Simulation summary

LaAu2ZnAl2 in P-3m1, No. 164, lattice fixed to that of LaAu2ZnGa2 by DFT (PBEsol) → bulk resistivity at room temperature 36.7 uOhm cm
La3Al in I4/mmm by DFT (PBEsol) (remark: doubtful) → bulk resistivity at room temperature 93.0 uOhm cm
ZrTaAg in P4/nmm, No. 129 by DFT (PBEsol) → bulk resistivity at room temperature 27.1 uOhm cm
WRh5 in P-62m, No. 189 by DFT (r2SCAN) → bulk resistivity at room temperature 16.6 uOhm cm
NiInGe in F-43m, No. 216 by DFT (PBEsol) → bulk resistivity at room temperature 9.2 uOhm cm
Sc3O in P6_3/mcm, No. 193 by DFT (PBEsol) → bulk resistivity at room temperature 41.0 uOhm cm
Cu2In2SnSb in P-4m2, No. 115 by DFT (PBEsol) → bulk resistivity at room temperature 10.1 uOhm cm
Ta3Al5 in Fmm2, No. 42 by DFT (PBEsol) → bulk resistivity at room temperature 99.9 uOhm cm
La2RhAu in R3m, No. 160 by DFT (r2SCAN) → bulk resistivity at room temperature 62.5 uOhm cm
α-diplatinum silicide by DFT (PBEsol) → bulk resistivity at room temperature 4.2 uOhm cm [measured: Pt2Si (I4/mmm): resistivity = 35.2 μΩ cm (film, 295 K, four-point probe)]
Ni2CuAl5 in Pm, No. 6 by DFT (PBEsol) → bulk resistivity at room temperature 13.2 uOhm cm
Sc3Al4Ge2 in P-62m, No. 189 by DFT (r2SCAN) → bulk resistivity at room temperature 76.0 uOhm cm
Li2MgZn in Fm-3m, No. 225 by DFT (PBEsol) → bulk resistivity at room temperature 10.2 uOhm cm
Nb2W2RuC5 in P3m1, No. 156 by DFT (r2SCAN) → bulk resistivity at room temperature 34.4 uOhm cm
Nb3MoCo2 in Fmm2, No. 42 by DFT (PBEsol) → bulk resistivity at room temperature 51.3 uOhm cm
MgScZr2 in Pmm2, No. 25 by DFT (PBEsol) → bulk resistivity at room temperature 74.8 uOhm cm
CaCd4Zn2 in I4/mmm, No. 139 by DFT (PBEsol) → bulk resistivity at room temperature 14.2 uOhm cm
LiSc2In in Cmcm, No. 63 by DFT (r2SCAN) (remark: doubtful) → bulk resistivity at room temperature 66.1 uOhm cm
HfTaW4 in Cmmm, on the lattice of TiTaW4 by DFT (PBEsol) → bulk resistivity at room temperature 5.3 uOhm cm
TiHfCAs in P6_3mc, No. 186 by DFT (r2SCAN) → bulk resistivity at room temperature 45.5 uOhm cm
Mo4AuC2As in P-6m2, No. 187, lattice fixed to that of Ta4AuC2As by DFT (r2SCAN) (remark: doubtful) → bulk resistivity at room temperature 128.9 uOhm cm
AuAg in I4_1/amd, No. 141 by DFT (r2SCAN) → bulk resistivity at room temperature 3.1 uOhm cm
SrPtAs in I4_1md, No. 109 by DFT (PBEsol) (remark: doubtful) → bulk resistivity at room temperature 44.0 uOhm cm
TiMo3 in P4/nmm, No. 129 by DFT (r2SCAN) → bulk resistivity at room temperature 8.8 uOhm cm
TiZrMoSi6 in P2, No. 3 by DFT (PBEsol) → bulk resistivity at room temperature 18.9 uOhm cm
TaNb2Mo5 in I4/mmm, No. 139, lattice fixed to that of TaW2Mo5 by DFT (PBEsol) → bulk resistivity at room temperature 4.1 uOhm cm
copper germanide (Cu3Ge) in I4/mmm, No. 139 by DFT (r2SCAN) → bulk resistivity at room temperature 7.4 uOhm cm
LaCaSi4 in I-4m2 by DFT (r2SCAN) → bulk resistivity at room temperature 28.2 uOhm cm
LaYGaSi in Amm2, No. 38 by DFT (r2SCAN) → bulk resistivity at room temperature 68.5 uOhm cm
SrNiCu2 in R-3m, No. 166 by DFT (r2SCAN) → bulk resistivity at room temperature 7.6 uOhm cm
TaAu3Zn2 in P4/mmm, No. 123, lattice fixed to that of TaCu3Zn2 by DFT (PBEsol) → bulk resistivity at room temperature 6.3 uOhm cm
Ru2Rh in R32, No. 155 by DFT (r2SCAN) → bulk resistivity at room temperature 10.9 uOhm cm